With BLYP, we obtain for LiO (P42/mnm) (-1.6% uniaxial strain along [100]) an E_strain of 0.176 meV per atom and a uniaxial stress (+ tensile, − compressive) of -0.229 GPa.
Calculations on TaPt3 (P4/mmm) with HSE06 hybrid DFT yield a lowest q = 0 optical phonon frequency ν_opt (minus sign if imaginary) of 78.36 1/cm.
Calculations on AgCuBi (C2/m) with DFT (PBEsol) yield a B0 of 63 GPa.
Calculations on clinopyroxene MgGeO3 (C2/c) with vdW-DF-cx yield a calculated bandgap energy of 2.7 eV. Measurements on MgGeO3 (Pbca) find an optical gap of 5.68 eV (polycrystal, 295 K, diffuse reflectance).
With PET-OMat-S (machine-learned potential), we obtain for Cu2Ga2GeO6 (C2/m) (at 9 GPa) (remark: without LO-TO splitting) a highest phonon wavenumber at q = 0 (without LO–TO splitting) of 724 1/cm.
Calculations on WGe5C6 (C222) with PET-OMat-S (machine-learned potential) (remark: without LO-TO splitting) yield a highest phonon wavenumber at q = 0 (without LO–TO splitting) of 730 1/cm.
Calculations on Ta2V3W (R-3m) with revTPSS yield an average DOS within approximately ±0.2 eV of the Fermi level of 0.538 states/eV per atom.
With HSE06 hybrid DFT, we obtain for BaAs2Sb (C2/m) (remark: doubtful: it includes the strain energy of another functional's geometry) a heat of formation of -0.7 eV/atom.
With DFT (PBEsol), we obtain for ordered NaScSe0.5Te1.5 (C2) a cell volume per atom of 33 A^3/atom.
Calculations on Ru2GeSb (Pmc21) with DFT (PBEsol) yield a cell volume per atom of 16 A^3/atom.
Calculations on LaCeIr2Ga6 (Amm2) (-1% biaxial strain in the (001) plane) with HSE06 hybrid DFT yield an average DOS within approximately ±0.2 eV of the Fermi level of 0.600 states/eV per atom, an E_strain of 1.218 meV per atom and a mean in-plane normal stress in the tension-positive convention of -0.995 GPa.
Calculations on Pb2Zn3Se3Te2 (R3m) with DFT (PBEsol) yield a cell volume per atom of 30 A^3/atom.
Calculations on BaAg2 (P6/mmm) with r²SCAN+rVV10+SOC yield an average DOS within approximately ±0.4 eV of the Fermi level of 0.425 states/eV per atom.
Calculations on chalcopyrite magnesium silicon phosphide (I-42d) (+2% uniaxial strain along [110]) with DFT (PBEsol) yield an E_strain of 1.709 meV per atom and a uniaxial stress (+ tensile, − compressive) of 1.310 GPa.
With SCAN, we obtain for MgCu (P4/mmm) (on the lattice of MgNi) an average DOS within approximately ±0.2 eV of the Fermi level of 0.261 states/eV per atom and an average vF of 12.19 10⁵ m/s.
With DFT (PBEsol), we obtain for RbTlTeSe4 (Cm) (on the lattice of KTlTeSe4) a lowest q = 0 optical phonon frequency ν_opt (minus sign if imaginary) of 35.80 1/cm.
Calculations on BaAuO2 (C2/m) with PBEsol+D3 yield a cell volume per atom of 18 A^3/atom.
Calculations on ε-Hf3N2 (at 4.5 GPa) with HSE06 hybrid DFT (remark: without LO-TO splitting) yield a highest phonon wavenumber at q = 0 (without LO–TO splitting) of 545 1/cm.
Calculations on ordered PbS0.4Se0.4Te0.2 (R3m) with HSE06 hybrid DFT yield a calculated bandgap energy of 0.7 eV.
Calculations on Ag2HgPbTe4 (I-42m) with N12 yield a heat of formation of -0.1 eV/atom.
With MS-PBEl, we obtain for ordered Mg0.2Zn0.8Te (I-4m2) a me* of 0.11 m0.
With LAK, we obtain for CrSn4 (Im-3m) (on the lattice of CrAl4) a total magnetic moment per atom of 0.4 μB per atom.
Calculations on NbNi (P4/mmm) with AM05 yield a cell volume per atom of 14 A^3/atom.
Calculations on BaMgZn2 (Amm2) with DFT (PBEsol) yield an average DOS within approximately ±0.2 eV of the Fermi level of 0.622 states/eV per atom, an average vF of 4.800 10⁵ m/s, a modulus of rigidity (Hill average) of 11.06 GPa, a Young's modulus (Voigt–Reuss–Hill average) of 29.15 GPa, a direction-averaged Drude plasma frequency of 4.181 eV and a direction-averaged resistivity scaling figure of merit (ρ0λ) of 15.89 10⁻¹⁶ Ω m².